## Sn7ZrMg8As16 (I-4)
HSEsol results
total magnetic moment per atom: 0.0 μB per atom

## Ta2Te (P2_1/m)
r²SCAN results
G: 51 GPa
modulus of elasticity: 134 GPa

## CaCdO2 (P4/mmm)
HISS results
calculated HISS band gap: 2.65 eV
offset of the lowest direct gap above the band gap calculated with HISS: 1.17 eV
measured: Cd0.5Ca0.5O (alloy, Fm-3m): optical gap 2.83 eV

## (001)-oriented Sn4Zr3Sb2 surface (C2), sites: 1
RPA, on RPBE's structures results
F adsorption energy (RPA): -1.74 eV

## Mg6MnO8 (Fm-3m), (111) surface, on: anion
r²SCAN results
ΔE_H* (anion site): -1.57 eV

## (10-10)-oriented D019 Ni3Zr surface, non-spin-polarized
PBEsol results
surface energy σ: 2.4 J/m2

## SnBi2Te4 (R-3m)
r²SCAN+rVV10 results
total magnetic moment per atom: 0.0 μB per atom

## AlLiSe2 (Pna2_1)
DD-r²SCANH with spin-orbit coupling results
calculated electronic band gap: 4.9 eV
measured: band gap 3.6 eV (powder, optical band gap)

## beta-CdP2 (P43212)
r²SCAN results
average volume per atom: 23 Å³ per atom
measured: volume 23.04 Å³/atom (diffraction)

## AlSr3HO4 (I4/mcm)
an estimate of Ce³⁺'s light (r²SCAN+U ΔSCF and a learned potential's force constants) results
estimated Ce³⁺ Stokes shift: 0.16 eV
estimated FWHM of each of the two Ce³⁺ emission bands at room temperature: 184 meV

## V7Sr16SiO32 (P-1)
r²SCAN+U results
total magnetic moment per atom: 0.0 μB per atom

## SnFe3 (Pmmn)
r²SCAN results
largest atomic magnetic moment: 2.84 μB
μ_0M_s: 1.66 T
Fermi-level spin polarization magnitude: 31 %
lowest energy among non-FM spin configurations, referenced to FM: 20 meV per magnetic atom
measured: SnFe3 (P63/mmc): ordered moment 2.2 μB (for Fe, saturation magnetisation), saturation magnetisation 1.48 T (300 K)

## Mo5Li12O17 (P-1)
r²SCAN results
enthalpy of formation: -2.2 eV per atom

## SrZnFeP2O8 (P-1)
HSE06 results
calculated electronic band gap: 3.8 eV

## PdBr (R-3m)
r²SCAN+rVV10 results
E_exf: 19.6 meV/Å²

## (310)-oriented Nb21S8 surface (I4/m)
r²SCAN+rVV10 results
surface energy σ: 2.1 J/m2